LaMoBO6 (P21): calculated and measured properties

Volume: calculated: r²SCAN 12.86 Å³/atom | measured: 12.79 Å³/atom (293 K, diffraction)